DFT results

[PET-OMat, quasi-harmonic to first order, on a structure that the potential relaxed and DFT didn't] Dy2Cu2As in P63/mmc: αL (directional avg., 300 K, ML potential) = 6.5 ×10⁻⁶ K⁻¹, Grüneisen parameter γ at 300 K (MLIP) = 0.82, (∂P/∂T)_V at 300 K from a machine-learned interatomic potential = 1.56 MPa/K, MLIP-predicted coefficient of thermal expansion αa at 300 K = 24.2 ×10⁻⁶ K⁻¹, linear thermal expansivity parallel to b at T = 300 K (machine-learned force field) = 24.2 ×10⁻⁶ K⁻¹, thermal expansion coefficient along the c axis at 300 K from a machine-learned potential = -28.7 ×10⁻⁶ K⁻¹
[r2SCAN+rVV10] tetragonal KSbF6 in P42/mcm, #132: formation energy per atom = -2.80 eV atom⁻¹
[the Bethe-Salpeter equation (on r2SCAN's bands)] Ruddlesden–Popper Sr3Zr2O7 in Cmc21, #36, gap: G0W0: Bethe-Salpeter binding energy Eb of the first singlet exciton = 0.649 eV, energy offset ΔE of the lowest optically bright exciton from the lowest singlet state = 99 meV, offset above S1 of the lowest singlet exciton that is not optically dark = 14 meV, singlet–triplet exchange splitting of the lowest exciton = 24.3 meV
[DFT-r2SCAN] rhombohedral Re in R-3m, #166: cell volume per atom = 14.7 Å3/atom; vs lab value: Re (P63/mmc): volume = 14.71 Å³/atom (diffraction)
[DFT-r2SCAN] BeTiO3 in R3c, temperature: 600: fractional four-phonon contribution to the inverse lifetime of heat-carrying phonons at 600 K from Boltzmann transport theory at the r2SCAN level = 19 %, cutoff MFP giving half of the total lattice thermal conductivity at 600 K by the BTE with the r2SCAN meta-GGA = 2.6 nm
[DFT-r2SCAN] tetragonal Ta2WB2 in P4/mbm, #127: density = 15.50 g/cm^3, ΔE vs. competing phases = -24 meV/atom, cohesive energy = 7.98 eV atom⁻¹, DOS at the Fermi level = 0.19 per eV per atom
[DFT-HSE06] orthorhombic Li2MgTeBr2 in Cmc21, #36: theoretical energy band gap = 3.38 eV
[DFT-r2SCAN] trigonal BeB2N2 in P3m1, #156: formation energy per atom = -0.65 eV atom⁻¹